Calculated properties

| formula | symmetry | method | remark | static dielectric constant | experimental value |
|---|---|---|---|---|---|
| ordered LiAl$_{0.5}$Ga$_{0.5}$C | P$\bar{4}$m2 | DFT-PBEsol | doubtful | 13.7 | - |
| I1 Na1 | Fm$\bar{3}$m | DFT-r2SCAN | - | 7.0 | static permittivity = 7.28 (298 K) |
| NaInF4 | R-3m | DFT-PBE | - | 9.5 | - |
| spinel CdGa$_{2}$O$_{4}$ | - | DFT-PBEsol | - | 11.6 | - |
| Na1 S2 Y1 | R$\bar{3}$m | DFT-r2SCAN | - | 12.2 | - |
| ilmenite-type MgGeO$_{3}$ | - | DFT-PBEsol | - | 10.7 | MgGeO3 (Pbca): static permittivity = 6.8 (polycrystal, microwave dielectric measurement) |
| ordered CsBr$_{0.5}$Cl$_{0.5}$ | P4/mmm | DFT-PBEsol | - | 9.1 | - |
| YInO3 | R32 | DFT-PBEsol | - | 14.6 | YInO3 (P63cm): static permittivity = 10 (295 K, impedance spectroscopy) |
| Ba2 F2 Ga1 O4 Sc1 | I4/mmm | DFT (LDA) | - | 22.9 | - |
| Al6 As3 P1 Sb2 | P31m | DFT-PBEsol | doubtful | 12.3 | - |
| YLu2ScO6 | R3 | DFT-PBEsol | - | 15.6 | - |
| parascandolaite (KMgF$_{3}$) | - | DFT-PBEsol | - | 6.7 | static permittivity = 5.39 (single crystal, infrared reflectivity at room temperature) |